First-principles data

r²SCAN+rVV10 predicts that MgIn2SiP4 [I-42m] has a volume of 23.0 Å³ per atom.

r²SCAN+rVV10 predicts that Pt2GeS6 [P-31m] has a volume of 19.5 Å³ per atom.

r²SCAN predicts that SrMg3Hg2 [P6/mmm] has a volume of 25.5 Å³ per atom.

GGA-PBEsol gives KPd2Te2 [I4/mmm] a volume of 25.0 Å³ per atom.

r²SCAN predicts that La5Ru4As2P2O6 [I4/mmm] has a volume of 17.9 Å³ per atom.

r²SCAN gives Hf2ReAl [Fm-3m] a volume of 18.0 Å³ per atom.

r²SCAN predicts that ZrNb2C3 [C2/m] has a volume of 11.8 Å³ per atom.

r²SCAN+rVV10 predicts that Tl2PtI6 [P21/c] has a volume of 36.0 Å³ per atom.

r²SCANh gives ZnTeO3 [Pnma] a volume of 12.2 Å³ per atom. Measurements on ZnTeO3 (Pbca) find a volume of 14.46 Å³/atom (diffraction).

r²SCAN predicts that Nb7Bi [P4/nmm] has a volume of 19.8 Å³ per atom.

r²SCAN gives Mo2O3F [P2_1] a volume of 11.6 Å³ per atom.

r²SCAN gives Pa2HfSnN4 [P4/mmm] a volume of 17.3 Å³ per atom.

r²SCAN gives KMo4O6 [P4/mbm] a volume of 12.2 Å³ per atom.

r²SCAN gives Co4Be3Al [Im-3m] a volume of 9.3 Å³ per atom.

r²SCAN predicts that Sr2NiH4 [Pnma] has a volume of 13.3 Å³ per atom.

r²SCAN gives U2Mn2C3 [C2/m] a volume of 12.1 Å³ per atom.